DFT results

Cd2LaKTe2S2 (#164)
functional: r2SCAN+rVV10
net spin moment: 0.00 Bohr magnetons per atom

LiNbO2 (P63/mmc)
functional: r²SCAN
mass density: 5.75 g/cc
energy above the convex hull of competing phases: -116 meV atom⁻¹
cohesive energy: 6.03 eV per atom

Ra2CaWO6 (Fm-3m), temperature: 900, bands: hse06, carriers: electrons, doping: 19
functional: AMSET without the carriers' screening of phonons (r2SCAN's bands fitted to HSE06's, with spin-orbit coupling)
n-type carrier mobility at 900 K computed with AMSET: 2 cm² V⁻¹ s⁻¹
second-best-axis μ_n at 900 K computed with AMSET: 2 cm² V⁻¹ s⁻¹
relative contribution of polar optical phonons to electron scattering in the pure crystal at 900 K: 100 %
electron POP scattering rate at 900 K (undoped crystal): 849.6 per ps
electron mobility at n = 10¹⁹ cm⁻³ and 900 K (AMSET): 2 cm² V⁻¹ s⁻¹
electrical conductivity σ calculated with AMSET for 10¹⁹ cm⁻³ electron doping at 900 K: 3 S/cm

ordered Hf1.5Ti0.5Ni (#227)
functional: r²SCAN
elastic shear modulus: 57 GPa

W3Nb2Ti2Si4N13 (#156)
functional: r2SCAN, from the optical spectrum
plasma frequency ω_p of the free electrons: 3.59 eV

CuTmAsO (#129)
functional: r²SCAN
mass density: 8.50 g/cc
energy above the convex hull of competing phases: 30 meV atom⁻¹
electronic density of states at the Fermi level N(E_F): 0.35 per eV per atom

Ni2SiO4 (Fd-3m), temperature: 300
functional: Boltzmann equation in r2SCAN+U
remark: without scattering by spins
isotropically averaged lattice contribution to the thermal conductivity at room temperature (DFT+U, r2SCAN functional): 28.2 W m-1 K-1
smallest principal value of the lattice thermal conductivity tensor at room temperature from the Boltzmann transport equation with r²SCAN+U: 28.15 W m-1 K-1
ratio of maximum to minimum directional lattice thermal conductivity at room temperature from the Boltzmann transport equation with r2SCAN+U: 1.00

Sc3ZnB5 (Cmcm)
functional: GGA-PBEsol
V/N: 10.9 Å³/atom

ordered In0.5Ga0.5N (#122)
functional: HSE
calculated lowest direct bandgap: 1.53 eV
mass density: 6.65 g/cc
energy above the convex hull of competing phases: 73 meV atom⁻¹
measured: In0.5Ga0.5N (alloy, wurtzite, P63mc): band gap = 1.75 eV (film, 295 K, optical absorption)

SnInNaP2 (#160), temperature: 300, mass of: Na, mass: 1.0
functional: Boltzmann equation in r2SCAN+rVV10, with Na's mass set to 1
off-diagonal share of the phonon thermal conductivity at room temperature from r2SCAN Boltzmann transport with one atomic species assigned a different mass: 0.66 %
relative weight of four-phonon processes in the scattering of heat-conducting phonons at room temperature after changing the mass of one atomic species (r2SCAN Boltzmann transport): 11.9 %
phonon mean free path at 50% cumulative lattice thermal conductivity at room temperature (BTE, r2SCAN, one element's mass changed): 56.1 nm
κ_ph,a (300 K, r2SCAN BTE, modified mass for one atomic species): 10.77 W m-1 K-1
b-axis lattice thermal conductivity at room temperature (BTE, r2SCAN) with the atomic mass of one element changed: 10.77 W m-1 K-1
κ_L along c at room temperature (r2SCAN BTE, mass of one atomic species changed): 3.60 W m-1 K-1

rhombohedral tricalcium silicate
functional: PBE0
net spin moment: 0.00 Bohr magnetons per atom

Pd8Lu3Sb4 (#225)
functional: r²SCAN
V/N: 18.6 Å³/atom